Computed values

At the AM05 level, HoRh (Pm-3m) shows a formation enthalpy of -0.8 eV per atom. Experiment gives it a formation enthalpy of -174 kJ/mol, or -0.904 eV/atom (298 K, high temperature calorimetry).
According to revPBE, tolbachite (CuCl₂) has a lattice constant a of 12.785 Å, a b-axis lattice constant of 3.329 Å, a lattice parameter c of 9.965 Å and a beta of 140.46 °. In the lab, it shows a = 6.904, b = 3.3, c = 6.824 Å (298 K, powder X-ray diffraction, on the paper's own axes).
According to HSEsol, monoclinic LiN₃ (No. 12) has a calculated energy gap of 5.1 eV.
At the revPBE level, zinc-blende CdS (No. 216) shows a lattice constant a of 5.985 Å. Experiment gives it a = 5.832 Å (cubic, 300 K).
According to PBE0, tetragonal EuIrGe₃ (No. 107) has a bulk modulus K of 98 GPa. When it is measured, the bulk modulus is 100 GPa (powder, 295 K, synchrotron XRD to 38 GPa in neon).
At the revPBE level, tarapacaite (K₂CrO₄) (remark: it relaxed far from the starting structure) shows a calculated minimum direct energy gap of 2.97 eV.
According to PBE0, monoclinic Rb₃Ta₂AsS₁₁ (No. 9) has a lattice constant a of 14.632 Å, a b-axis lattice constant of 13.376 Å, a lattice parameter c of 9.847 Å and a beta of 97.95 °.
According to vdW-DF2, cubic RbBH₄ (No. 216) has an isotropic shear modulus of 8.07 GPa, an isotropic Young's modulus of 20.5 GPa, an effective isotropic Poisson ratio of 0.270, a c11 of 36.0 GPa, a c12 of 4.3 GPa and a c13 of 4.3 GPa.
At the r2SCAN+D4 level, corundum-type Ti2O3 (R-3c) shows a lattice constant a of 5.084 Å and a lattice parameter c of 13.724 Å. Experimentally, it has a = 5.14, c = 13.58 Å (D5_1 type (corundum)).
According to r2SCAN+D3, zinc-blende AlAs (F-43m) has an εs of 10. Measurements on it find a static permittivity of 10.1 (zincblende, 300 K).
At the SCAN level, stibnite-type Bi₂S₃ shows a formation enthalpy of -0.3 eV per atom. Experimentally, Bi2S3 (Pnma) has a formation enthalpy of -143.2 kJ/mol, or -0.2968 eV/atom.
According to PBE0, 3R-ZrCl2 (R3m) has a lattice constant a of 3.386 Å and a lattice parameter c of 22.313 Å. In experiments on it, a = 3.38 Å (3-layer polytype).